DFT results

| Crystal | Space group | Case | Theory | Volume [Å³/atom] | observed |
|---|---|---|---|---|---|
| AgRb$_4$Cl$_5$ | Immm | - | PW91 | 32.7 | - |
| MoWS$_3$Se | P3m1 | -0.5% biaxial strain in the (0001) plane | GFN1-xTB (tight binding) | 17.6 | - |
| cesium hexafluorobismuthate (CsBiF$_6$) | R-3 | +0.5% biaxial strain in the (0001) plane | GGA-PBE | 21.0 | unstrained CsBiF6 (R-3): volume 18.78 Å³/atom (diffraction) |
| CuPt-ordered GaAlAs2 | R3m | +1.5% uniaxial strain along [1-100] | GFN1-xTB (tight binding) | 23.0 | - |